formula	space group	system	lab value	theory	remark	result
Sn5S6(001) slab	C2/m, monoclinic	-	-	r2SCAN+rVV10	-	work function 4.38 eV
IrBe2	Cmcm	-	-	r2SCAN+rVV10	-	spin polarisation of the current, negative for the minority spin 0.00 %; root-mean-square Fermi velocity 8.46 10⁵ m/s; lowest plasma frequency of any direction 4.57 eV; resistivity times mean free path 12.5 10⁻¹⁶ Ω m²; resistivity times mean free path, along the best axis 7.5 10⁻¹⁶ Ω m²; resistivity times mean free path, along the worst axis 19.4 10⁻¹⁶ Ω m²
LaCaSiI3(0001) slab	P-3m1, trigonal	-	-	r²SCAN	-	surface energy 0.02 J/m²
FeN	P63mc	-	-	r²SCAN	-	largest atomic moment 3.23 μB; magnetisation 0.00 T; lead of parallel spins over the best other order -450 meV per magnetic atom
thallium hexafluorophosphate (TlPF6)	R-3m, rhombohedral	-	-	HSE06	-	calculated band gap 7.04 eV
Ga3OCl5	P-1, triclinic	-	-	r2SCAN+rVV10	-	bulk modulus 13 GPa
TiZrN2	I41/amd, tetragonal	spin-orbit: if heavy	-	r2SCAN with the coupling to phonons	-	Sommerfeld coefficient γ in r2SCAN, with any correction for spin-orbit coupling 7.74 mJ/(mol K²)
wurtzite manganese(II) oxide	-	-	MnO (NaCl type, Fm-3m): cohesive energy 218.6 kcal/mol; MnO (manganosite, Fm-3m): density 5.4 g/cm³	r²SCAN	-	density 4.58 g/cm³; energy above competing phases 8 meV/atom; cohesive energy 4.94 eV/atom
W2Nb3Ti3O16	C2, monoclinic	-	-	r2SCAN+rVV10	-	magnetic moment 0.00 μB per atom
La2LiO3	Immm, orthorhombic	-	-	PBEsol	-	logarithmic mean energy of the phonons that couple 23.1 meV; London penetration depth without defects 71 nm; coherence length without defects 1205 nm; spread of the superconducting gap over the Fermi surface 174 %; product of λ and the phonons' mean square energy 360 meV²
Ba3Sc2IrO9	P-3m1	-	-	HSE06	-	calculated least direct gap 1.09 eV
YHfN2	Pmmn	spin-orbit: if heavy	-	Eliashberg theory (on r2SCAN's linear response, with PBEsol's spin-orbit correction)	-	coherence length without defects in r2SCAN, with any correction for spin-orbit coupling 296 nm; spread of the superconducting gap over the Fermi surface in r2SCAN, with any correction for spin-orbit coupling 61 %; product of λ and the phonons' mean square energy in r2SCAN, with any correction for spin-orbit coupling 879 meV²
AlLiSiTe4	I-4, tetragonal	-	-	r²SCAN	-	formation energy -0.52 eV per atom
Fe2YLuLi2H12	P3m1, trigonal	-	-	r²SCAN	-	density 4.65 g/cm³; energy above competing phases 38 meV/atom; cohesive energy 3.21 eV/atom
VCoCa2O6	P21/c, monoclinic	-	-	r2SCAN+U	-	volume 10.2 Å³ per atom
Cu11Zn4GeSe16	R3m	-	-	r²SCAN	-	resistivity times mean free path 31.3 10⁻¹⁶ Ω m²; resistivity times mean free path, along the best axis 26.2 10⁻¹⁶ Ω m²; resistivity times mean free path, along the worst axis 51.3 10⁻¹⁶ Ω m²; spin polarisation of the current, negative for the minority spin 0.00 %
Nb19Ge5	P2/m, monoclinic	-	-	r²SCAN	-	formation energy -0.30 eV per atom
Mn2GeN3	Cmc21	-	-	r²SCAN	-	magnetic moment 0.00 μB per atom
CuGe2P3	Imm2, orthorhombic	-	CuGe2P3 (alloy, F-43m): bulk modulus 86.7 GPa	r²SCAN	-	bulk modulus 90 GPa
InZnCdSbTe2	Cc, monoclinic	-	-	r2SCAN+rVV10	-	magnetic moment 0.00 μB per atom
Ti2TaO2N3	Cmcm	-	-	HSE06	-	calculated least direct gap 2.27 eV
zinc orthovanadate (Zn3V2O8)	I-4, tetragonal	temperature: 300	-	Boltzmann equation in PET-MAD, on a structure that the potential relaxed and DFT didn't	-	mean width of the phonons, as a share of their frequency, at 300 K by the Boltzmann equation in a learned potential 9.26 %
rutile hafnium oxide	-	-	HfO2 (phase not stated): band gap 5.8 eV (approximate)	DD-r2SCANH with spin-orbit coupling	-	calculated band gap 6.59 eV
LiSrO	P4/nmm	(110) surface	-	PBEsol	-	surface energy 0.50 J/m²
AlVO4H2	C2/m, monoclinic	-	-	r2SCAN+rVV10	-	largest atomic moment 1.52 μB; magnetisation 0.00 T; lead of parallel spins over the best other order -3 meV per magnetic atom
magnesium silicon arsenide (MgSiAs2)	C222, orthorhombic	-	-	r²SCAN	-	magnetic moment 0.00 μB per atom
Bi3Cu3MnMg2	Imm2, orthorhombic	-	-	r²SCAN	-	volume 21.1 Å³ per atom
Ni3Ba4O9	P321, trigonal	-	-	r2SCAN+U	the magnetic order is undecided	largest atomic moment 1.70 μB; magnetisation 0.10 T; lead of parallel spins over the best other order 0.0 meV per magnetic atom
MgSb3Te2	P-3m1	-	-	r2SCAN+rVV10	-	magnetic moment 0.00 μB per atom
Ti4O5N2	P-1, triclinic	-	-	HSE06	-	calculated least direct gap 2.83 eV
Ti9Ge7	I-42m, tetragonal	-	-	r²SCAN	-	magnetic moment 0.00 μB per atom
MgCu2O4	I41/a, tetragonal	-	-	r²SCAN	-	formation energy -1.28 eV per atom